DFT results

Formula & Symmetry & Case & Method & Remark & Result & lab value \\
\hline
Ga4PAsSb2 & P-4m2 & - & DFT-HSE06 & - & m$_{e}$* 0.06 m₀ & - \\
Rb$_{4}$ZnAs$_{2}$ & R$\bar{3}$m & - & PET-MAD-S 1.6 (machine-learned potential) & without LO-TO splitting & top zone-centre optical mode 331 cm⁻¹ & - \\
MoIr & P4/mmm & lattice parameters set to VIr values & AM05 & - & N(E) within ~0.2 eV of E$_{F}$ 0.439 states/eV per atom; Fermi-surface average of v$_{F}$ 8.123 10⁵ m/s & - \\
In$_{2}$Ga$_{3}$P$_{4}$Sb & R3m & -0.8% (0001) biaxial strain & DFT-PBEsol & - & calculated bandgap 0.00 eV & - \\
MgV$_{2}$O$_{6}$ & C2/m & - & DFT-PBEsol & - & heat of formation -2.50 eV atom⁻¹ & formation enthalpy -2200.5 kJ/mol, or -2.5341 eV/atom (298 K) \\
B$_{3}$As$_{2}$Sb & Imm2 & - & DFT-PBEsol & - & heat of formation 0.13 eV atom⁻¹ & - \\
PdB$_{2}$O$_{4}$ & C2/c & - & PBEsol+DMFT & - & maximum PM-phase persistent d-shell moment 1.707 μB; largest equal-time local magnetic moment of any d shell 1.779 μB & - \\
Ta$_{4}$SbC$_{2}$As & P$\bar{6}$m2 & - & MACE-MPA-0 (machine-learned potential) & - & isotropic shear modulus μ (Hill approximation) 90.98 GPa; Hill-averaged Young's modulus 239.3 GPa; C$_{11}$ 343.4 GPa; C$_{12}$ 143.7 GPa; C$_{13}$ 166.5 GPa; C$_{33}$ 303.6 GPa & - \\
Mg$_{2}$IrAl$_{3}$ & P6$_{3}$/mmc & - & DFT (LDA) & doubtful: it includes the strain energy of another functional's geometry & heat of formation -0.45 eV atom⁻¹ & - \\
HgBe$_{3}$S$_{2}$Te$_{2}$ & P3m1 & - & DFT (LDA) & doubtful: it relaxed to a cell whose proportions differ from the given one's by over 8% & heat of formation -0.48 eV atom⁻¹ & - \\
SrLa$_{2}$Hg$_{3}$ & P4/mmm & - & DFT-PBEsol & - & N(E) within ~0.2 eV of E$_{F}$ 0.999 states/eV per atom; isotropic shear modulus μ (Hill approximation) 19.65 GPa; Hill-averaged Young's modulus 51.71 GPa; C$_{11}$ 61.51 GPa; C$_{12}$ 38.33 GPa; C$_{13}$ 38.12 GPa & - \\
CaCu$_{2}$Se$_{2}$ & P$\bar{3}$m1 & - & DFT-r2SCAN & - & m$_{e}$* 0.15 m₀ & - \\
Cu$_{2}$MoBr$_{6}$ & R$\bar{3}$ & - & DFT-PBEsol & doubtful: it includes the strain energy of another functional's geometry & heat of formation -0.52 eV atom⁻¹ & - \\
MgLu$_{2}$SiO$_{6}$ & R$\bar{3}$ & - & DFT-r2SCAN & - & volume 10.1 Å³ per atom & - \\
Ta$_{3}$B$_{4}$ & Immm & - & DFT-PBEsol & - & N(E) within ~0.2 eV of E$_{F}$ 0.265 states/eV per atom & - \\
BeZn$_{2}$SeTe$_{2}$ & P6$_{3}$mc & - & DFT-PBEsol & - & Debye temperature from elastic constants 264.8 K & - \\
HfPtSSe$_{3}$ & P3m1 & - & DFT-r2SCAN & - & calculated bandgap 0.56 eV & - \\
Cs$_{2}$AuH & R$\bar{3}$m & - & rSCAN & - & calculated lowest direct bandgap 2.219 eV & - \\
Al$_{2}$HfZn$_{3}$ & P4/mmm & - & DFT (LDA) & - & volume 15.0 Å³ per atom & - \\
MoAg$_{2}$ & R$\bar{3}$m & - & DFT-HSE06 & without LO-TO splitting & top zone-centre optical mode 170 cm⁻¹ & - \\
zinc-blende ZnS & - & uniaxial strain ∥ [001]: -1% & PBEsol+U+D3(BJ)-ATM & - & static relative permittivity 8.4 & unstrained ZnS (F-43m): static permittivity 8.9 (300 K, oscillator fit to infrared reflectivity) \\
V$_{2}$Rh$_{2}$ZnIn & P4mm & - & DFT-r2SCAN & - & volume 15.1 Å³ per atom & - \\
TaNi$_{2}$Sn & Fm$\bar{3}$m & - & rSCAN & - & N(E) within ~0.2 eV of E$_{F}$ 0.417 states/eV per atom; Fermi-surface average of v$_{F}$ 5.039 10⁵ m/s & - \\
LaCu$_{4}$Ga & Cmmm & - & DFT-HSE06 & doubtful: it includes the strain energy of another functional's geometry & heat of formation -0.29 eV atom⁻¹ & - \\